Calculated properties

Formula	Space group	System	Theory	Remark	Result	measured
Sn2GeAl5	P3m1	-	PET-MAD-S 1.6 (machine-learned potential)	-	arithmetic mean of the Voigt and Reuss shear moduli 13.40 GPa; VRH-averaged elastic modulus E 37.23 GPa; single-crystal elastic constant C11 72.52 GPa; single-crystal elastic constant C12 46.92 GPa; single-crystal elastic constant C13 40.99 GPa; single-crystal elastic constant C33 101.9 GPa	-
Sc3AlN	Pm-3m	on the lattice of Sc3InN	MACE-MPA-0 (machine-learned potential)	-	bulk modulus K 87 GPa	-
anatase hafnia	I4₁/amd, No. 141	-	HSE06@PBE	-	calculated direct band gap 6.580 eV	HfO2 (monoclinic, P21/c): smallest direct gap = 5.61 eV (powder, 300 K, diffuse reflectance)
SnSi₁₁	P3m1, No. 156	-	LDA	doubtful	electronic DOS in a window of about ±0.4 eV centered on the Fermi energy 0.065 states/eV per atom	-
Ag₂PtGa	F-43m, No. 216	-	SevenNet-0 (machine-learned potential)	-	E_f -0.18 eV per atom	-
cubic perovskite potassium magnesium hydride	-	(001) biaxial strain, ε = +1.5%	r2SCAN	-	calculated direct band gap 5.160 eV	-
Ge4STe3	Pm	+0.75% biaxial strain in the (001) plane	rev-vdW-DF2	-	distance from germanium to the furthest atom in its first coordination sphere 3.303 Å; relative change in the (001) interplanar spacing -0.048 %	-
Sn₉Pb₃O₁₆	C222, No. 21	-	SCAN	-	direction-averaged hole mass mh (harmonic mean) 0.929 mₑ	-